Computed values

| Crystal | Space group | Case | Method | Remark | Result | measured |
|---|---|---|---|---|---|---|
| LaPd₂Ga | No. 166 | Zn_Ga defect, 1/8 substitution | HSE | - | density of electronic states g(E) within roughly 0.4 eV on either side of the Fermi level 0.427 states/eV per atom | - |
| scheelite-type scandium vanadate | - | - | LAK | doubtful: it includes the strain energy of another functional's geometry | E_f -3.20 eV per atom | - |
| Hf₃Ir₂CuAl₃ | No. 157 | Pt_Ir defect, 1/6 substitution | LDA | - | density of electronic states g(E) within roughly 0.4 eV on either side of the Fermi level 0.360 states/eV per atom | - |
| Hf₂BN(001) | No. 63 | 9.5 Å thick | HSE | - | calculated band gap 0.00 eV | - |
| cesium silver bismuth bromide | No. 139 | - | HSE | - | calculated largest energy gap near the Fermi level 2.154 eV; calculated electronic gap between occupied and empty levels 2.154 eV | Cs2AgBiBr6 (double perovskite, Fm-3m): band gap = 1.95 eV |
| CaBiS₂Br | No. 12 | Cl_S defect (4-fold site), 1/12 substitution | OFR2 | - | calculated largest energy gap near the Fermi level 1.911 eV; calculated electronic gap between occupied and empty levels 0.000 eV | - |
| Sr₂SeBr₂ | - | Cl_Br defect in a sheet, 1/14 substitution | HSE | doubtful | electron affinity 2.86 eV | - |
| MgScRhZn(110) | No. 216 | 4.5 Å thick | r²SCAN | - | γ_surf 1.21 J m-2 | - |
| RuRh₂Co | No. 166 | - | MACE-MPA-0 (machine-learned potential) | - | lowest optical phonon frequency at Γ (imaginary shown as negative) 97.52 cm^-1 | - |
| hexagonal germanium dioxide | - | - | OFR2 | - | atomic volume 13.2 Å³/atom | volume = 13.53 Å³/atom (diffraction) |
| stannite Cu₂ZnSiTe₄ | - | Ni_Si defect, 1/4 substitution | HSE | - | calculated largest energy gap near the Fermi level 0.382 eV; calculated electronic gap between occupied and empty levels 0.000 eV | undoped Cu2ZnSiTe4 (tetragonal, I-42m): band gap = 1.47 eV |
| In₅P₄As(11-20) | No. 166 | 3.9 Å thick | PET-MAD-S 1.6 (machine-learned potential) | - | γ_surf 0.50 J m-2 | - |